DFT results

With DFT (PBEsol), we obtain for KPd2Si2 (I4/mmm) a V/N of 18.3 Å3/atom.
With r2SCAN, averaged at 300 K, we obtain for ordered In$_{0.5}$Ga$_{0.5}$S (No. 186) a ⟨m$_h$*⟩ of 0.62 m_e.
Calculations on Sr2AsCl (R-3m) with r2SCAN meta-GGA yield an enthalpy of formation of -1.97 eV per atom.
Calculations on SnNa$_2$As$_2$ (No. 122) with r2SCAN+rVV10 yield an enthalpy of formation of -0.43 eV per atom.
With a calculation of effective masses (r2SCAN on HSE06's structure, without spin-orbit coupling), we obtain for W$_2$CuBiO$_8$ (No. 2) a r²SCAN mean hole effective mass m$_h$* of 5.56 m_e, a DOS effective mass of electrons m$_{de}$ of 3.26 m_e, a lightest principal electron mass of 0.91 m_e, an electron effective mass in the heaviest direction of 3.00 m_e, an energy of the next band above the CBM at the same k-point, relative to the CBM of 0.63 eV and a m*$_{DOS}$,h of 6.69 m_e.
With r2SCAN+rVV10, we obtain for HgNa$_3$ (No. 194) a total magnetic moment per atom of 0.00 μ_B/atom.
With r2SCAN meta-GGA, we obtain for MgHgPb (P4/nmm) (no spin) an enthalpy of formation of -0.01 eV per atom.
Calculations on CuNaO$_2$ (No. 63) with an independent-particle absorption spectrum (r2SCAN, shifted to HSE06's gap) yield an electronic contribution to the relative permittivity at the independent-particle level of 4.04, a long-wavelength birefringence in the independent-particle approximation of 0.744, a zero-frequency IPA refractive index n(0) of 2.01, a polarization anisotropy of the absorption onset of 0.50 eV and a calculated blueshift of the optical absorption onset from the electronic band gap of 0.73 eV.
With PBEsol, Reuss's bound at 300 K, we obtain for CuLuAs$_2$ (No. 129) a Reuss-averaged bulk modulus at 300 K (PBEsol) of 96.8 GPa.
With DFT (PBEsol), we obtain for ZnBe$_2$P$_2$ (No. 164) an electrical resistivity at 300 K of 34.7 μΩ cm.
Calculations on ZnLa$_2$BaO$_5$ (No. 140) with HSE06 hybrid DFT yield a calculated electronic band gap of 4.66 eV. When it is measured, the optical gap is 4.7 eV (roughly, from a Tauc plot for an indirect gap, at an unstated temperature, by diffuse reflectance, on a powder).
With r2SCAN meta-GGA, we obtain for HfTaB4 (P6/mmm) a flat-surface solar absorptance of 34 %, a plasmonic FOM (−Re ε/Im ε) at 633 nm of 0.45, a reflectance at 633 nm of 61 %, a reflectance contrast between polarisations at 633 nm of 3 points and a ratio of the second-largest to the largest principal plasma energy of 1.
Calculations on Ag$_2$BaGeS$_4$ (No. 23) with HSE06 hybrid DFT yield a calculated electronic band gap of 1.63 eV. Experiment gives Ag2BaGeS4 (tetragonal, I-42m) a band gap of 2.02 eV.
Calculations on VGeSb (No. 129) with r2SCAN meta-GGA yield an rms group velocity of electrons at the Fermi energy of 2.78 10⁵ m/s and an anisotropy ratio of the plasma frequency (max/min) of 1.17.
With r2SCAN meta-GGA, we obtain for Ba2CaMgPb2 (P-4m2) a volumetric mass density of 5.66 g cm⁻³, an energy relative to competing phases of 0 meV/atom, an atomization energy per atom of 2.97 eV per atom and a DOS at the Fermi level of 0.01 per eV per atom.
Calculations on AuMgCuO$_4$ (No. 74) with r2SCAN meta-GGA yield a V/N of 13.3 Å3/atom.